{"compound": "lanthanum aluminum germanide La2AlGe", "space_group": "Amm2", "method": "GGA-PBEsol", "lowest Γ-point phonon frequency excluding acoustic modes (imaginary reported as negative) [cm⁻¹]": 87.92}
{"compound": "Ta2AlCo5 intermetallic", "space_group": "C222", "system": "+1.2% uniaxial strain along [100]", "method": "r²SCAN", "remark": "without LO-TO splitting", "top zone-centre optical mode [cm⁻¹]": 377}
{"compound": "RuPSe", "space_group": "P21/c", "system": "at 9 GPa", "method": "N12-SX", "calculated direct gap Eg,dir [eV]": 1.673}
{"compound": "CdGeSeTe", "space_group": "P3m1", "method": "r²SCAN+D3(BJ)", "cell volume per atom [Å³ per atom]": 30}
{"compound": "RbScS2O8", "space_group": "P-3m1", "method": "LDA", "elastic stiffness constant C33 [GPa]": 34.58, "elastic stiffness constant C44 [GPa]": 16.71, "ν_VRH": 0.403, "polycrystalline P-wave velocity [km s⁻¹]": 4.089, "transverse wave speed cT in a polycrystalline solid [km s⁻¹]": 1.649, "θD from elastic constants [K]": 226.3}
{"compound": "hafnium gallium silicide Hf4Ga3Si5", "space_group": "Cm", "method": "HSE", "calculated VBM–CBM gap [eV]": 0.0}
{"compound": "Mg2Cd2STe3", "space_group": "Pmm2", "method": "GGA-PBEsol", "incompressibility [GPa]": 42}
{"compound": "TaNbAsP", "space_group": "Pmm2", "method": "r²SCAN", "heat of formation [eV atom⁻¹]": -0.9}
{"compound": "silver indium tin antimonide Ag2InSnSb2", "space_group": "R3m", "system": "-2.25% uniaxial strain along [0001]", "method": "BEEF-vdW", "cell volume per atom [Å³ per atom]": 27}
{"compound": "lanthanum germanide LaGe5", "space_group": "Immm", "method": "LDA", "cell volume per atom [Å³ per atom]": 20}
{"compound": "magnesium gallium niobium oxide Mg4GaNbO8", "space_group": "F-43m", "method": "PET-MAD-S 1.6 (machine-learned potential)", "modulus of rigidity (Hill average) [GPa]": 78.80, "Hill-averaged Young's modulus [GPa]": 201.6, "elastic stiffness constant C11 [GPa]": 230.5, "elastic stiffness constant C12 [GPa]": 112.9, "elastic stiffness constant C44 [GPa]": 95.90, "ν_VRH": 0.279}
{"compound": "Mg2CdTe2Se", "space_group": "Cmc2_1", "method": "r²SCAN", "cell volume per atom [Å³ per atom]": 32}
{"compound": "La2Cu2GeAl", "space_group": "P-6m2", "method": "r²SCAN", "c-axis resistivity–mean free path product [10⁻¹⁶ Ω m²]": 59.69}
{"compound": "Ta4Nb3 intermetallic", "space_group": "I4/mmm", "method": "mBEEF", "heat of formation [eV atom⁻¹]": 0.0}
{"compound": "Li2Ga2S3Se", "space_group": "C2", "method": "GGA-PBEsol", "remark": "without LO-TO splitting", "top zone-centre optical mode [cm⁻¹]": 379}
{"compound": "Ta2Ni intermetallic", "space_group": "I4/mmm", "method": "N12", "remark": "without LO-TO splitting", "top zone-centre optical mode [cm⁻¹]": 199}
{"compound": "Na2ZnSiTe4", "space_group": "I-4", "method": "rSCAN", "calculated VBM–CBM gap [eV]": 2.0}
{"compound": "Cd2SnSiP4", "space_group": "I-4", "system": "+1.2% biaxial strain in the (110) plane", "method": "r²SCAN+SOC", "calculated VBM–CBM gap [eV]": 1.5}
{"compound": "palladium boride PdB", "space_group": "P4/nmm", "method": "GGA-PBEsol", "Drude plasma energy ħω_p averaged over directions [eV]": 6.174, "ħω_p,ab [eV]": 6.637, "bare c-axis plasma frequency ωp,c [eV]": 5.125, "ρ0λ averaged over transport directions [10⁻¹⁶ Ω m²]": 10.60, "basal-plane ρλ [10⁻¹⁶ Ω m²]": 9.806, "c-axis resistivity–mean free path product [10⁻¹⁶ Ω m²]": 12.66}
{"compound": "MnPt5 intermetallic", "space_group": "Cmmm", "method": "HSE", "mean density of states in a window of roughly ±0.2 eV centred on EF [states/eV per atom]": 0.458, "degree of spin polarisation around EF [%]": 14.33, "largest local spin magnetic moment μ_spin [Bohr magnetons]": 4.357}
{"compound": "Si7C", "space_group": "Pm", "method": "r²SCAN", "remark": "without LO-TO splitting", "top zone-centre optical mode [cm⁻¹]": 699}
{"compound": "titanium molybdenum nitride TiMoN", "space_group": "Imma", "method": "r²SCAN+SOC", "heat of formation [eV atom⁻¹]": -0.9}
{"compound": "VIr3", "space_group": "Pm-3m", "method": "r²SCAN", "mean density of states in a window of roughly ±0.4 eV centred on EF [states/eV per atom]": 0.594}
{"compound": "Na2GeN2", "space_group": "I4/mmm", "method": "HSE", "remark": "without LO-TO splitting", "top zone-centre optical mode [cm⁻¹]": 996}
{"compound": "ZnTe", "space_group": "P63mc", "system": "at 4 GPa", "observed": "ZnTe (cubic, F-43m) at ambient pressure: band gap 2.25 eV (300 K)", "method": "evGW0@r²SCAN", "calculated direct gap Eg,dir [eV]": 2.954}
{"compound": "HfTi5Fe4Ni2 intermetallic", "space_group": "I4/mmm", "method": "PET-OMat-S (machine-learned potential)", "cell volume per atom [Å³ per atom]": 14}
{"compound": "3R-TaS2", "system": "-2% biaxial strain in the (0001) plane", "observed": "unstrained TaS2 (2H, P63/mmc): highest zone-centre phonon 404 cm⁻¹ (single crystal, 300 K, Raman spectroscopy)", "method": "rVV10", "remark": "without LO-TO splitting", "top zone-centre optical mode [cm⁻¹]": 389}
{"compound": "CsKPbF6", "space_group": "P3m1", "method": "HSE", "calculated VBM–CBM gap [eV]": 5.7}
{"compound": "Sc2ZrTiCu8 intermetallic", "space_group": "I4/mmm", "method": "r²SCAN", "magnetization M [μB per atom]": 0.1}
{"compound": "MgZn2S2Se", "space_group": "P3m1", "method": "r²SCAN", "electron band mass [m0]": 0.19}
{"compound": "SrCu4Ag intermetallic", "space_group": "F-43m", "method": "GGA-PBEsol", "remark": "without LO-TO splitting", "top zone-centre optical mode [cm⁻¹]": 241}
{"compound": "yttrium gold silicide Y3Au2Si", "space_group": "P4/mmm", "method": "HSE", "mean density of states in a window of roughly ±0.2 eV centred on EF [states/eV per atom]": 0.486}